First-principles data

MgCd₂HgTe₄ in P3m1, #156, 40% unlike-species pairs, P3m1 ordering | PBEsol | volume 33.9 Å³ per atom
YIr₂GeP in I4mm, #107 | PBEsol | volume 16.3 Å³ per atom
Ta₂PtSi₂ in Immm, #71 | r2SCAN | volume 15.1 Å³ per atom
NaLiGe₂Cl₆ in R3, #146 | vdW-DF2 | volume 27.0 Å³ per atom
V₂Fe₃Ni₃ in Pmmm, #47 | PET-OMat-S (machine-learned potential) | volume 11.4 Å³ per atom
C₁₈H₄Cl₄As₄S₄ in P1̄, #2 | HSE06+D3(BJ) | volume 15.6 Å³ per atom
RuBi2O6 in C2/m, +1.6% biaxial strain in the (100) plane | SevenNet-0 (machine-learned potential) | volume 14.1 Å³ per atom
ε-Au₃In, (001)-plane biaxial strain: +1.5% | SOGGA | volume 17.8 Å³ per atom; vs measured: unstrained Au3In (Pmmn): volume = 17.98 Å³/atom (diffraction)
BaAgCrTe₃ in P2₁/m, #11, AFM, alternating (010) planes | PBEsol | volume 27.4 Å³ per atom
FeCo₂Ni₂ in R3m, #160, (0001)-plane biaxial strain: -1.5% | HSE06 (remark: doubtful) | volume 11.5 Å³ per atom
Eu₂O₂Se in P3̄m1, #164 | MACE-MPA-0 (machine-learned potential) | volume 19.3 Å³ per atom
TaRh3 in P63/mmc | HSE06 | volume 14.2 Å³ per atom; vs measured: TaRh3 (Pm-3m): volume = 14.38 Å³/atom (diffraction)
Nb₂GaC MAX phase, under uniaxial strain of +1% in the [0001] direction | PBEsol | volume 14.2 Å³ per atom
GdC₂ in C2/c, #15 | PBEsol | volume 14.0 Å³ per atom
half-Heusler ZrPdPb in F-43m | HSE06 | volume 22.0 Å³ per atom
CdHg₂Zn₂Se₅ in R3m, #160, 0% unlike-species pairs, R3m ordering | r2SCAN | volume 26.7 Å³ per atom
MgRh₆Pt in C2/m, #12 | PET-OMat-S (machine-learned potential) | volume 14.5 Å³ per atom
GaB₂As₃ in P6₃mc, #186, (0001)-plane biaxial strain: +0.5% | r2SCAN | volume 16.7 Å³ per atom
ScCrB₄ in Cmmm, #65 | PBEsol | volume 8.7 Å³ per atom
GaSF in P3m1, #156 | MACE-MPA-0+D3(BJ) (machine-learned potential) | volume 20.5 Å³ per atom
SnGe4Te5 in Cm | CHGNet 0.3.0 (machine-learned potential) (remark: doubtful) | volume 28.2 Å³ per atom
ordered Sn₀.₅Si₀.₅As in I4̄2d, #122 | rMS-RPBEl | volume 24.1 Å³ per atom
FeInF₆ in R3̄m, #166 | HSE06 (remark: not the ground state) | volume 11.1 Å³ per atom
Mo4ReS6Te4 in R3m | rev-vdW-DF2 | volume 20.5 Å³ per atom